Calculated properties

rutile-type ZrO2 by r2SCAN meta-GGA → atomic volume 12.9 Å³ per atom [measured: ZrO2 (P21/c): volume 11.73 Å³/atom (298 K, diffraction)]
ScTe in P63/mmc, -1% biaxial strain in the (0001) plane by GAM → atomic volume 26.0 Å³ per atom [measured: unstrained ScTe (P63/mmc): volume 24.71 Å³/atom (293 K, diffraction)]
Bi2 Sn1 Zn1 in P4/mmm by PET-OMat-S (machine-learned potential) → atomic volume 27.4 Å³ per atom
MoNi5 in P-62m, at 10 GPa by DFT (PBEsol) → atomic volume 10.7 Å³ per atom
Co1 Fe2 Pt3 in Cmmm by DFT (PBEsol) → atomic volume 13.3 Å³ per atom
cubic ZrCuF6 in Fm-3m by r2SCAN meta-GGA → atomic volume 16.1 Å³ per atom
ordered Ba0.5Ca0.5RuO3 in Pmn2_1, at 5 GPa by r2SCAN meta-GGA → atomic volume 11.9 Å³ per atom
N2 Pb1 Si1 in I-42d by MACE-MPA-0 (machine-learned potential) (remark: doubtful: it relaxed to a cell whose proportions differ from the given one's by over 8%) → atomic volume 13.7 Å³ per atom
C7H16F3NO3S in P-1 by HSE06+D3 → atomic volume 9.4 Å³ per atom [measured: volume 10.01 Å³/atom (173 K, diffraction)]
A-type Y2O3 by PET-OMat-S (machine-learned potential) → atomic volume 13.7 Å³ per atom [measured: Y2O3 (Ia-3): volume 14.87 Å³/atom (diffraction)]
SrPd2SnP in I4mm by DFT (PBEsol) → atomic volume 20.1 Å³ per atom
Co1 Ge2 in I4/mcm by r2SCAN meta-GGA → atomic volume 13.7 Å³ per atom
Al1 Ga3 N3 P1 in Ima2 by MACE-MPA-0+D3(BJ) (machine-learned potential) → atomic volume 13.1 Å³ per atom
B1 C1 Co2 In2 Rh4 in I4/mmm by PET-OMat-S (machine-learned potential) → atomic volume 13.2 Å³ per atom
B1 Lu1 Pd3 in Pm-3m by DFT (PBEsol) (remark: doubtful) → atomic volume 15.1 Å³ per atom [measured: volume 13.68 Å³/atom (diffraction)]
L12 TiAl3 in Pm-3m, -2% uniaxial strain along [110] by DFT (PBEsol) → atomic volume 15.2 Å³ per atom